Compound, Symmetry, Functional, Result, lab value
C15 V₂Ta, "Fd-3m, No. 227", r2SCAN meta-GGA, elastic constant C44 25.2 GPa; elastic constant C66 25.2 GPa, -
Pb5Ge3O11, P3, r2SCAN meta-GGA, elastic constant C44 20.1 GPa; elastic constant C66 21.5 GPa, "C44 22.4 GPa (298 K, ultrasonic pulse superposition), C66 21.3 GPa (298 K, ultrasonic pulse superposition)"
body-centered cubic Na, -, HSE06+D3, elastic constant C44 7.6 GPa; elastic constant C66 7.6 GPa, "C44 4.3 GPa (single crystal, 298 K)"
beta′-AgMg, -, r2SCAN meta-GGA, elastic constant C44 53.9 GPa; elastic constant C66 53.9 GPa, "C44 47.55 GPa (beta', single crystal, 300 K)"
ZrGeO4, I41/a, r2SCAN meta-GGA, elastic constant C44 76.9 GPa; elastic constant C66 106 GPa, -
chalcopyrite-type ZnSiP₂, -, r2SCAN meta-GGA, elastic constant C44 78.5 GPa; elastic constant C66 75.7 GPa, -
beta-GaLiO₂, -, r2SCAN meta-GGA, elastic constant C44 52.5 GPa; elastic constant C66 53.1 GPa, -
matlockite-type BaClF, -, r2SCAN meta-GGA, elastic constant C44 21.2 GPa, C44 20.4 GPa (sound velocities)
β-HfB₂O₅, -, r2SCAN meta-GGA, elastic constant C44 160 GPa; elastic constant C66 137 GPa, -
pyrite-type NiS₂, -, r2SCAN meta-GGA, elastic constant C44 69.5 GPa; elastic constant C66 69.5 GPa, -
dhcp La, P63/mmc, r2SCAN meta-GGA, elastic constant C44 11.1 GPa; elastic constant C66 11.1 GPa, -
hcp Tm, P63/mmc, r2SCAN meta-GGA, elastic constant C44 33.0 GPa; elastic constant C66 30.8 GPa, C44 28.2 GPa (ultrasonic velocities at room temperature)
fluorite-type Ga₂Au, -, r2SCAN meta-GGA, elastic constant C44 26.1 GPa; elastic constant C66 26.1 GPa, -
mullite-type Ga₄Bi₂O₉, -, r2SCAN meta-GGA, elastic constant C44 68.8 GPa; elastic constant C66 77.4 GPa, -
magnesite (MgCO₃), -, r2SCAN meta-GGA, elastic constant C44 60.5 GPa; elastic constant C66 98.9 GPa, "C44 54.8 GPa (ultrasonic), C66 93 GPa (Brillouin scattering)"
CaIrO3, Cmcm, r2SCAN meta-GGA, elastic constant C44 66.3 GPa; elastic constant C66 79.9 GPa, -